Computed values

* InGa2P3 in Cc: r²SCAN calculated Eg^dir 1.78 eV
* arsenopyrite-type RuSbTe: HSE06 calculated Eg^dir 1.27 eV, calculated band gap including spin-orbit coupling 1.08 eV [observed: band gap 0.5 eV (thermal gap, from data above 500 K, resistivity vs temperature)]
* sodium sulfocyanate (NaSCN) in Pnma: HSE06 calculated Eg^dir 5.37 eV, ρ_calc 1.72 g/cc, E_compound − E_competing phases 99 meV/atom [observed: density 1.73 g/cm³]
* K2NaFeO3 in C2/m: r²SCAN calculated Eg^dir 2.20 eV
* Ga4GeSb2Te in I-4: HSE06 calculated Eg^dir 1.00 eV
* zinc molybdenum oxide (ZnMoO4) in C2/m: HSE06 calculated Eg^dir 5.25 eV, calculated band gap including spin-orbit coupling 5.14 eV, ρ_calc 4.59 g/cc, E_compound − E_competing phases 22 meV/atom [observed: ZnMoO4 (P-1): density 4.34 g/cm³; ZnMoO4 (P2/c): band gap 3.17 eV (powder, diffuse reflectance); ZnMoO4 (wolframite, P2/c): band gap 3.22 eV]
* Cs2LiVO4 in Cmc2_1: HSE06 calculated Eg^dir 5.71 eV, calculated band gap including spin-orbit coupling 5.63 eV [observed: optical gap 3.7 eV (at an unstated temperature, by diffuse reflectance, on a polycrystalline sample)]
* SbS in P2_1/c: HSE06 calculated Eg^dir 1.87 eV, calculated band gap including spin-orbit coupling 1.79 eV
* Ga3SiCN3 in Pm: HSE06+D3 calculated Eg^dir 4.03 eV, calculated band gap including spin-orbit coupling 4.03 eV, ρ_calc 5.61 g/cc, E_compound − E_competing phases 40 meV/atom
* K3YV2O8 in P-3m1: HSE06 calculated Eg^dir 5.10 eV
* calcium ferrite-type NaScTiO4: HSE06 calculated Eg^dir 4.25 eV
* Ca2CuZn2P3 in P63/mmc: HSE06 calculated Eg^dir 1.29 eV
* Mg4Mn5Te3O18 in P-1: HSE06 calculated Eg^dir 3.01 eV, ρ_calc 4.97 g/cc, E_compound − E_competing phases 16 meV/atom
* K3U2O7 in I4/mmm: HSE06 calculated Eg^dir 2.05 eV
* Ba2MgF6 in I4/mmm: HSE06 calculated Eg^dir 9.03 eV, calculated band gap including spin-orbit coupling 8.95 eV
* MgAl2GeN4 in Pmn2_1: HSE06 calculated Eg^dir 4.88 eV